We ran TASK on hexagonal strontium beryllium oxide (SrBe3O4) (P-62c) and found that its calculated Eg^dir − Eg (TASK) is 0.00 eV.
We ran HSE06 hybrid DFT on Sc(CN2)F (Pmmm) (remark: without LO-TO splitting) and found that its maximum zone-center phonon frequency (no LO-TO splitting) is 2114 cm-1.
We ran r2SCAN meta-GGA on BaNiPbSn3 (Cmcm) and found that its calculated electronic band gap is 0.00 eV.
When orthorhombic calcium aluminum silicide (Ca2Al3Si4) (Cmc2_1) is calculated with r2SCAN meta-GGA, the volumetric mass density is 2.70 g/cm^3, the energy above the convex hull of competing phases is 194 meV per atom, the cohesive energy per atom is 3.91 eV atom⁻¹ and the D(EF) is 0.33 per eV per atom.
When Hf2GeP (P63/mmc) is calculated with r2SCAN meta-GGA, the magnetic moment per atom is 0.00 Bohr magnetons per atom.
When kaolinite (Al2Si2O9H4) is calculated with HSE06 hybrid DFT, the calculated lowest direct bandgap is 7.17 eV.
We ran GGA-PBEsol on rhombohedral barium calcium gold telluride (Ba3Ca2Au2Te2) (R-3m) and found that its magnetic moment per atom is 0.00 Bohr magnetons per atom.
We ran HSE06, on the structure from r2SCAN, of the electrons alone, at long wavelengths on triclinic mercury gallium fluoride (HgGaF4) (P-1) and found that its birefringence Δn calculated with HSE06 is 0.200 and its index of refraction calculated with HSE06 is 1.615.
When ScHf2Se6 (P-31m) is calculated with r2SCAN+rVV10, the width of the transparency window above the lowest plasmon is 0.85 eV, the spectral width of the hyperbolic region is 0.00 eV, the CIE 1976 a,b chroma is 10, the lightness index L* is 66, the a* (+ red, − green) is -5 and the CIELAB yellow-blue coordinate b* is -8.
When tetragonal Li4Tl intermetallic (I4/m) is calculated with r2SCAN meta-GGA, the volumetric mass density is 4.13 g/cm^3, the energy above the convex hull of competing phases is 5 meV per atom, the cohesive energy per atom is 1.90 eV atom⁻¹ and the D(EF) is 0.31 per eV per atom.
When trigonal sodium lithium hydride (NaLi2H3) (P-3m1) (carriers: holes) is calculated with a thermal average over PBEsol's bands (fitted to HSE06's), the hole conductivity effective mass (HSE06 bands) is 0.964 m0.
In experiments on CsAg3Se2 (C2/m), the volume is 26.02 Å³/atom (diffraction). We ran r2SCAN+rVV10 on CsAg3Se2 (C2/m) and found that its volume per atom is 25.6 Å³ per atom.